First-principles data

TiPdGe (space group P-62m, hexagonal) was studied in GGA-PBEsol, where its density equals 8.238 g/cm3, its mean NN distance equals 2.550 Å, its a equals 6.554 Å, its unit-cell parameter c equals 3.688 Å and its mean bond length between the Pd site and its 12 nearest neighbours equals 2.791 Å. Experiment gives TiPdGe (P-62m) a = 6.603, c = 3.7 Å (X-ray diffraction).
Within DFT-LDA, demicheleite-(Cl) (bismuth sulfide chloride) (space group Pnma, orthorhombic) (6 GPa) is found to have a harmonic average of the effective mass of holes over crystal directions of 0.516 m_e.
Within GGA-PBE, MgHgZnTe3 (space group P3m1, trigonal) (-4.5% (0001) biaxial strain, out-of-plane dimension fixed) is found to have an energy relative to the unstrained structure of 39.85 meV per atom and an average in-plane normal stress (+ tensile, − compressive) of -4.602 GPa.
YRe2SiC (space group Cmcm, orthorhombic) (+1.5% axial strain along [001] at fixed cross-section) was studied in SevenNet-0 (machine-learned potential), where its energy relative to the unstrained structure equals 2.970 meV per atom and its axial stress under uniaxial loading (tensile positive) equals 3.945 GPa.